When Ga2ScAlO6 (P1) (+1% biaxial strain parallel to (100)) is calculated with DFT-PBEsol, the atomic volume is 10.9 Å3/atom.

We ran DFT-PBEsol on ZrTiN2 (P4/mmm) and found that its atomic volume is 10.7 Å3/atom.

We ran MACE-MPA-0 (machine-learned potential) on LuVIn (Fmm2) (-0.75% biaxial strain parallel to (010)) and found that its atomic volume is 21.3 Å3/atom.

When wurtzite magnesium telluride (P6_3mc) is calculated with DFT-PBEsol (remark: doubtful), the atomic volume is 33.4 Å3/atom. In experiments on MgTe (P63mc), the volume is 33.00 Å³/atom (diffraction).

When LuScAlN3 (I4mm) is calculated with PET-OMat-S (machine-learned potential), the atomic volume is 11.4 Å3/atom.

We ran PBE+D3(BJ) on MoReS4 (Cm) and found that its atomic volume is 17.0 Å3/atom.

We ran DFT (r2SCAN) on Sc2BN3 (P6_3mc) and found that its atomic volume is 11.9 Å3/atom.

When Sc6Ni7Zn8Al8 (Fm-3m) is calculated with DFT-PBE, the atomic volume is 15.2 Å3/atom.

We ran DFT-PBE on NaLiMn2S4 (Pm) and found that its atomic volume is 22.0 Å3/atom.

When MgSiNSb (P3m1) (uniaxial [0001] strain of -2%) is calculated with DFT-PBEsol, the atomic volume is 19.3 Å3/atom.

We ran r2SCAN+D3(BJ) on HfZrSe3Te (P3m1) (+0.5% biaxial strain parallel to (0001)) and found that its atomic volume is 26.8 Å3/atom.

We ran DFT (LDA) on magnesium titanate (P4mm) and found that its atomic volume is 11.7 Å3/atom. Experimentally, MgTiO3 (R-3) has a volume of 10.25 Å³/atom (diffraction).

When Pb3GeSn2 (P3m1) (under 4 GPa) is calculated with DFT-PBE, the atomic volume is 34.1 Å3/atom.

When 2H-tungsten disulfide is calculated with GFN1-xTB (tight binding), the atomic volume is 17.1 Å3/atom. When it is measured, the volume is 17.68 Å³/atom (diffraction).

We ran DFT (LDA) on SnWO5 (I4mm) and found that its atomic volume is 18.5 Å3/atom.

When In4PAs3 (P-43m) is calculated with DFT (r2SCAN), the atomic volume is 27.8 Å3/atom.

When ReMoO6 (P42_12) is calculated with CHGNet 0.3.0 (machine-learned potential) (remark: doubtful), the atomic volume is 13.9 Å3/atom.

When GaAl4As5 (R3m) (+1.2% biaxial strain parallel to (0001)) is calculated with PET-MAD-S 1.6 (machine-learned potential), the atomic volume is 23.3 Å3/atom.

When AuAlO2 (R3m) (under 4.5 GPa) is calculated with PBE+D3(BJ), the atomic volume is 10.8 Å3/atom.

We ran DFT-PBEsol on LiPdIn2 (Fm-3m) and found that its atomic volume is 17.2 Å3/atom.

We ran DFT-PBEsol on Fe2GeSi (P-6m2) and found that its atomic volume is 13.1 Å3/atom.

When Ca2PH (P-6m2) (under 6 GPa) is calculated with optB88-vdW, the atomic volume is 23.5 Å3/atom.

When HfZr2GeO8 (I-4) is calculated with DFT-PBEsol, the atomic volume is 10.8 Å3/atom.

We ran DFT (r2SCAN) on Tl2SrPbI6 (C2/m) (-4.5% biaxial strain parallel to (001)) and found that its atomic volume is 40.9 Å3/atom.

We ran PET-OMAD-S (machine-learned potential) on corderoite (Hg3S2Cl2) (under 1 GPa) and found that its atomic volume is 24.8 Å3/atom. As measured, Hg3S2Cl2 (I213) at ambient pressure has a volume of 25.52 Å³/atom (diffraction).

We ran DFT-PBE on ilmenite-type sodium niobate (R-3) and found that its atomic volume is 13.3 Å3/atom. Measurements on NaNbO3 (R-3) find a volume of 12.83 Å³/atom (diffraction).

We ran PET-MAD-S 1.6 (machine-learned potential) on Ga2AlNSb2 (I-4m2) and found that its atomic volume is 22.1 Å3/atom.

We ran DFT (LDA) on HfCrC2 (R-3m) (remark: doubtful) and found that its atomic volume is 9.9 Å3/atom.

We ran DFT (LDA) on GaAl2BSb4 (Pmm2) and found that its atomic volume is 25.3 Å3/atom.

We ran DFT-PBE on Hf2Ni2Al (P4/mbm) and found that its atomic volume is 16.1 Å3/atom.

When Pb2HfSnO6 (P4/mmm) (under 5 GPa) is calculated with DFT (r2SCAN), the atomic volume is 13.4 Å3/atom.

When FeNiCdPb (P4mm) is calculated with PET-OMat-S (machine-learned potential), the atomic volume is 17.4 Å3/atom.